Simulation summary

## monoclinic Pd₄AuIn (space group No. 12)
r²SCAN results
minimum first-shell distance around In: 2.806 Å
d_max from In to its first coordination shell: 2.887 Å

## trigonal TiMo₃C₂P₂ (space group No. 156)
r²SCAN+SOC results
volume: 12.6 Å^3/atom

## Y2ZrInN (space group P4/mmm)
SevenNet-0 (machine-learned potential) results
bulk elastic modulus: 91 GPa

## monoclinic SrGe₂Br₆ (space group No. 12)
GW (G₀W₀@HSE06) results
theoretical band gap: 4.03 eV

## rock-salt GaN (space group Fm-3m), +3% biaxial strain in the (110) plane
TM results
volume: 9.9 Å^3/atom
experiment: unstrained GaN (P63mc): volume = 11.52 Å³/atom (diffraction)

## monoclinic In₂Ga₂S₅Se (space group No. 5), -4.5% uniaxial strain along [100]
r²SCAN results
lowest optical phonon frequency at Γ (imaginary shown as negative): 52.99 cm-1

## rhombohedral KNaNb₂O₆ (space group No. 160)
r²SCAN+D3(BJ)-ATM results
formation energy from the elements: -2.77 eV per atom

## SnSeTe (space group C2/m)
PBEsol results
mean density of states in a window of roughly ±0.2 eV centred on E_F: 0.437 states/eV per atom

## CaScAu2Ga2 (space group P-3m1), at 8 GPa
r²SCAN results
lowest optical phonon frequency at Γ (imaginary shown as negative): 77.70 cm-1

## rhombohedral Cs₂RbRhF₆ (space group No. 148), +2.25% shear strain between [11-20] and [0001]
PBEsol results
static dielectric constant κ: 8.6

## tetragonal SrCa₂NAs (space group No. 123)
PBEsol results
remark: doubtful: the gap is so narrow that the bands may be inverted
CBM effective mass: 0.11 m_e

## tetragonal WOCl₄ (space group No. 79), +1% biaxial strain in the (001) plane
rVV10 results
strain energy: 0.418 meV per atom
mean in-plane stress (negative in compression): 0.278 GPa

## triclinic Hf₃SeS₄Te (space group No. 1)
HSE06+D3 results
highest Gamma-point phonon wavenumber of the calculated cell: 320.6 cm-1
ΔH_mix relative to Hf₃Se₅Te (R3) and Hf₃S₅Te (R3): -0.086 meV per atom

## CuAu-ordered CuGaS₂ (space group No. 115)
PBEsol results
volume: 18.3 Å^3/atom
experiment: CuGaS2 (I-42d): volume = 18.72 Å³/atom (diffraction)

## CaAu2AgZn2 (space group P-3m1)
r²SCAN results
formation energy from the elements: -0.45 eV per atom

## monoclinic Ir₂CoNi (space group No. 12), +1.5% uniaxial strain along [100], other dimensions held
N12 results
mean density of states in a window of roughly ±0.2 eV centred on E_F: 1.494 states/eV per atom
mean Fermi velocity ⟨v_F⟩: 3.020 10⁵ m/s
spin polarisation near the Fermi level: -10.96 %
maximum local spin moment: 1.397 μ_B
strain energy: 3.745 meV per atom
axial stress under uniaxial loading (tensile positive): 6.659 GPa

## tetragonal MgLiCuSnS₄ (space group No. 82), +2% biaxial strain in the (001) plane
SevenNet-l3i5 (machine-learned potential) results
lowest optical phonon frequency at Γ (imaginary shown as negative): 78.36 cm-1

## B1 BeTe
MACE-MPA-0 (machine-learned potential) results
formation energy from the elements: 0.09 eV per atom

## monoclinic AgBO₂ (space group No. 9)
PBEsol results
theoretical lowest direct bandgap: 1.443 eV

## tetragonal Sn₃PbS₈ (space group No. 89)
r²SCAN results
remark: doubtful: the cell and its end members may not have kept one structure
ΔH_mix relative to PbS₂ (I4/mcm) and SnS₂ (I4/mcm): 0.805 meV per atom

## SnNi3Ge2 (space group P6/mmm)
PET-OMat-S (machine-learned potential) results
elastic modulus C44: 62.18 GPa
ν_H: 0.275
longitudinal wave velocity of the polycrystalline aggregate: 5.234 km s⁻¹
speed of sound (shear waves, polycrystal): 2.918 km s⁻¹
Debye characteristic temperature from elastic data: 390.7 K

## trigonal V₂Fe (space group No. 164)
MACE-MPA-0 (machine-learned potential) results
formation energy from the elements: -0.14 eV per atom

## orthorhombic Ba₂GaSi (space group No. 38)
r²SCAN results
remark: doubtful: two programs disagree under PBEsol
average nearest-neighbour interatomic distance: 3.009 Å
cell length a: 4.277 Å
average Ga-site bond length (2 nearest neighbors): 2.568 Å

## InAl4PAs4 (space group R3m)
PBEsol results
bulk elastic modulus: 71 GPa

## trigonal Pb₃FeNb₂O₉ (space group No. 164)
LDA results
magnetic moment: 0.00 μ_B/atom

## monoclinic Ti₂V₃C₄ (space group No. 12)
r²SCAN+D3(BJ) results
volume: 10.1 Å^3/atom

## triclinic Cs₂Ga₂BrCl₅ (space group No. 1), -1% biaxial strain in the (001) plane
HSE06 results
theoretical lowest direct bandgap: 4.802 eV

## LiZrPtGa (space group F-43m)
r²SCAN results
cell length a: 6.308 Å
density: 9.607 g/cc
average nearest-neighbour interatomic distance: 2.731 Å
minimum first-shell distance around Zr: 2.731 Å
d_max from Zr to its first coordination shell: 2.731 Å

## trigonal WRe₂O₈ (space group No. 164)
r²SCAN+rVV10 results
volume: 15.0 Å^3/atom

## rhombohedral MgInAlO₄ (space group No. 160)
r²SCAN results
lowest optical phonon frequency at Γ (imaginary shown as negative): 124.9 cm-1
mean κ_lat (T = 300 K): 26.50 W m⁻¹ K⁻¹
phonon thermal conductivity κ_ph in the plane normal to c at room temperature: 30.23 W m⁻¹ K⁻¹
c-axis lattice thermal conductivity at room temperature: 19.05 W m⁻¹ K⁻¹
directionally averaged lattice thermal conductivity at room temperature without isotope scattering: 26.68 W m⁻¹ K⁻¹

## cubic Mn₂CoSn (space group No. 216), +2.4% uniaxial strain along [111]
revTPSS results
magnetic moment: 2.09 μ_B/atom
experiment: unstrained Mn2CoSn (F-43m): saturation moment per atom = 0.745 μB (polycrystal, 5 K, SQUID)

## triclinic CuCdHgAs₂O₈ (space group No. 1)
PBEsol results
volume: 13.9 Å^3/atom